DFT results

GGA-PBEsol gives Au2Ni3AgIn2 (C222) an atomic volume of 15.1 Å^3/atom.
GGA-PBEsol gives CdBr3 (C2) an atomic volume of 35.7 Å^3/atom.
In the lab, TiSi2 (Fddd) shows a volume of 14.14 Å³/atom (diffraction). MACE-MPA-0 (machine-learned potential) gives TiSi2 (P21/m) an atomic volume of 14.3 Å^3/atom.
vdW-DF-C09 predicts that Ga2Al2Te3Se3 (Cm) has an atomic volume of 26.0 Å^3/atom.
r²SCAN predicts that Hf₂SiO (#194) (+1% biaxial strain in the (0001) plane) has an atomic volume of 14.6 Å^3/atom.
r2SCAN-L predicts that CaZnAg₄ (#216) has an atomic volume of 20.3 Å^3/atom.
r2SCAN+SOC predicts that Sr₂OIBr (#46) (+1.5% biaxial strain in the (100) plane) has an atomic volume of 30.9 Å^3/atom.
HSE gives InAlN₂ (#156) an atomic volume of 12.9 Å^3/atom.
HSE predicts that SnGeC (F222) has an atomic volume of 18.8 Å^3/atom.
GGA-PBEsol gives YAl₂ (#191) an atomic volume of 20.5 Å^3/atom.
When unstrained MoAs2 (C2) is measured, the volume is 16.77 Å³/atom (diffraction). r²SCAN gives MoAs₂ (#12) (+0.8% biaxial strain in the (001) plane) an atomic volume of 17.1 Å^3/atom.
GGA-PBEsol predicts that AgHg2InSe2S2 (Cm) has an atomic volume of 26.2 Å^3/atom.